DFT (PBEsol) gives intermetallic MoCo₂Pt (space group #139) a D(E) averaged from about 0.2 eV below to about 0.2 eV above EF of 1.093 states/eV per atom, a Fermi velocity averaged over the Fermi surface of 2.619 10⁵ m/s, a degree of spin polarisation around EF of -19.57 % and a maximum site-projected spin moment of 0.549 Bohr magnetons. WC gives γ′-trinickel aluminide (remark: doubtful: the smearing may have much effect on the result) a D(E) averaged from about 0.2 eV below to about 0.2 eV above EF of 1.082 states/eV per atom, a Fermi velocity averaged over the Fermi surface of 2.175 10⁵ m/s, a degree of spin polarisation around EF of -16.55 % and a maximum site-projected spin moment of 0.142 Bohr magnetons. Experimentally, Ni3Al (Pm-3m) has an ordered moment of 0.075 μB (cubic Cu3Au type (L1_2), for Ni, magnetisation). r2SCAN meta-GGA gives tantalum nickel arsenide (Ta₂NiAs) (space group #11) (biaxial ε∥ = +2%, (100) plane) a D(E) averaged from about 0.2 eV below to about 0.2 eV above EF of 0.506 states/eV per atom, a strain energy of 11.52 meV/atom and a ⟨σ∥⟩ (tension positive) of 6.047 GPa. r2SCAN+D3(BJ) gives Sb2Ga2Se3Te3 (space group R3m) a D(E) averaged from about 0.2 eV below to about 0.2 eV above EF of 0.105 states/eV per atom. HSE06 hybrid DFT predicts that TaNbCo4Al2 (space group P4/mmm) has a D(E) averaged from about 0.2 eV below to about 0.2 eV above EF of 0.132 states/eV per atom, a degree of spin polarisation around EF of 88.28 % and a maximum site-projected spin moment of 1.337 Bohr magnetons. r2SCAN+rVV10 predicts that calcium nickel silicide (CaNiSi₂) (space group #194) (-1% [0001] uniaxial strain) has a D(E) averaged from about 0.2 eV below to about 0.2 eV above EF of 0.296 states/eV per atom, a strain energy of 0.608 meV/atom and a σ (uniaxial, tension positive) of -1.071 GPa. DFT-LDA gives NpAsS (space group P4/nmm) (+1% biaxial strain in the (001) plane) a D(E) averaged from about 0.2 eV below to about 0.2 eV above EF of 1.954 states/eV per atom, a degree of spin polarisation around EF of 86.11 % and a maximum site-projected spin moment of 3.229 Bohr magnetons. r2SCAN+rVV10 gives In₄N₃P (space group #160) a D(E) averaged from about 0.2 eV below to about 0.2 eV above EF of 0.078 states/eV per atom. DFT-LDA gives calcium iridium arsenide (Ca₂Ir₃As₄) (space group #99) (under uniaxial strain of +1.5% in the [001] direction, other dimensions fixed) (remark: doubtful) a D(E) averaged from about 0.2 eV below to about 0.2 eV above EF of 0.406 states/eV per atom. HSE06 hybrid DFT predicts that Ga₃SbN₂As₂ (space group #6) has a D(E) averaged from about 0.2 eV below to about 0.2 eV above EF of 0.014 states/eV per atom. AM05 predicts that intermetallic MnCo₃Ga₄ (space group #123) has a D(E) averaged from about 0.2 eV below to about 0.2 eV above EF of 0.442 states/eV per atom, a degree of spin polarisation around EF of -0.92 % and a maximum site-projected spin moment of 2.370 Bohr magnetons. HSE06 hybrid DFT predicts that scandium silver silicide (ScAgSi₂) (space group #129) has a D(E) averaged from about 0.2 eV below to about 0.2 eV above EF of 0.382 states/eV per atom. OFR2 gives lanthanum chromium carbide (LaCrC₂) (space group #38) (at 8 GPa) a D(E) averaged from about 0.2 eV below to about 0.2 eV above EF of 0.364 states/eV per atom, a Fermi velocity averaged over the Fermi surface of 3.102 10⁵ m/s, a degree of spin polarisation around EF of 24.56 % and a maximum site-projected spin moment of 1.749 Bohr magnetons. DFT (PBEsol) predicts that intermetallic Ta₂Co₇ (space group #12) (remark: doubtful: it relaxed to a cell whose proportions differ from the given one's by over 8%) has a D(E) averaged from about 0.2 eV below to about 0.2 eV above EF of 1.335 states/eV per atom, a degree of spin polarisation around EF of -53.41 % and a maximum site-projected spin moment of 1.078 Bohr magnetons. vdW-DF3-opt1 gives MoRu2Zn (space group Fm-3m) a D(E) averaged from about 0.2 eV below to about 0.2 eV above EF of 0.259 states/eV per atom, a Fermi velocity averaged over the Fermi surface of 4.722 10⁵ m/s, a VRH shear modulus G of 97.34 GPa, a Young's modulus E in the Hill approximation of 260.2 GPa, an elastic tensor component C11 of 366.6 GPa and an elastic tensor component C12 of 215.3 GPa. TM gives lanthanum nickel oxide (LaNiO₃) (space group #167) (+2.4% [11̄00] uniaxial strain) (remark: doubtful: the differences between the cells may be largely numerical noise or rounding) a D(E) averaged from about 0.2 eV below to about 0.2 eV above EF of 0.307 states/eV per atom. DFT-LDA predicts that barium yttrium zirconium oxide (Ba₂YZrO₆) (space group #12) (at 10 GPa) (remark: doubtful: the average over energy may be far from the value at the Fermi level itself, and can even change the other way) has a D(E) averaged from about 0.2 eV below to about 0.2 eV above EF of 1.036 states/eV per atom. BEEF-vdW predicts that intermetallic Mn₂NiSn₃ (space group #65) has a D(E) averaged from about 0.2 eV below to about 0.2 eV above EF of 0.761 states/eV per atom, a degree of spin polarisation around EF of -25.88 % and a maximum site-projected spin moment of 2.521 Bohr magnetons. r2SCAN meta-GGA predicts that ordered LiCd₀.₅Mg₀.₅ (space group #216) has a D(E) averaged from about 0.2 eV below to about 0.2 eV above EF of 0.352 states/eV per atom and a Fermi velocity averaged over the Fermi surface of 10.03 10⁵ m/s. r2SCAN meta-GGA predicts that intermetallic BaAu₂ (space group #191) has a D(E) averaged from about 0.2 eV below to about 0.2 eV above EF of 0.297 states/eV per atom and a Fermi velocity averaged over the Fermi surface of 7.083 10⁵ m/s. r2SCAN+SOC gives intermetallic AgCu₂Sn₄ (space group #166) a D(E) averaged from about 0.2 eV below to about 0.2 eV above EF of 0.375 states/eV per atom. r2SCAN meta-GGA predicts that AmO2 (space group Fm-3m) (+2.25% biaxial strain in the (001) plane) (remark: doubtful) has a D(E) averaged from about 0.2 eV below to about 0.2 eV above EF of 0.733 states/eV per atom, a Fermi velocity averaged over the Fermi surface of 2.364 10⁵ m/s and a degree of spin polarisation around EF of 100 %. r2SCAN meta-GGA predicts that Mn2Rh3Sb (space group P-3m1) has a D(E) averaged from about 0.2 eV below to about 0.2 eV above EF of 0.270 states/eV per atom, a degree of spin polarisation around EF of 78.78 % and a maximum site-projected spin moment of 4.022 Bohr magnetons. rev-vdW-DF2 gives TiZr₂Se₃Te₃ (space group #156) (same cell size and shape as HfZr₂Se₃Te₃) a D(E) averaged from about 0.2 eV below to about 0.2 eV above EF of 0.424 states/eV per atom. MVS gives intermetallic Mg₂CoSn (space group #194) (biaxial ε∥ = -0.5%, (0001) plane) a D(E) averaged from about 0.2 eV below to about 0.2 eV above EF of 0.491 states/eV per atom. GAM predicts that Dy2O3 (space group P-3m1) (on the lattice of Pm2O3) (remark: doubtful: the cell isn't fully relaxed) has a D(E) averaged from about 0.2 eV below to about 0.2 eV above EF of 3.570 states/eV per atom, a degree of spin polarisation around EF of -100 % and a maximum site-projected spin moment of 4.665 Bohr magnetons. DFT (PBEsol) predicts that intermetallic FeCuNi₅ (space group #44) has a D(E) averaged from about 0.2 eV below to about 0.2 eV above EF of 1.179 states/eV per atom, a degree of spin polarisation around EF of -70.71 % and a maximum site-projected spin moment of 2.630 Bohr magnetons. r2SCAN+SOC gives β-tin (space group #141) a D(E) averaged from about 0.2 eV below to about 0.2 eV above EF of 0.444 states/eV per atom and a Fermi velocity averaged over the Fermi surface of 13.11 10⁵ m/s. r2SCAN meta-GGA gives intermetallic W₅Mo₄ (space group #139) a D(E) averaged from about 0.2 eV below to about 0.2 eV above EF of 0.454 states/eV per atom. r2SCAN meta-GGA predicts that Al₅N₂P₂As (space group #119) has a D(E) averaged from about 0.2 eV below to about 0.2 eV above EF of 0.038 states/eV per atom. HISS+SOC gives intermetallic TiAl₈ (space group #139) a D(E) averaged from about 0.2 eV below to about 0.2 eV above EF of 0.422 states/eV per atom. BEEF-vdW gives Lu2NO (space group R-3m) (on the lattice of Sc2NO) a D(E) averaged from about 0.2 eV below to about 0.2 eV above EF of 0.192 states/eV per atom and a Fermi velocity averaged over the Fermi surface of 9.616 10⁵ m/s.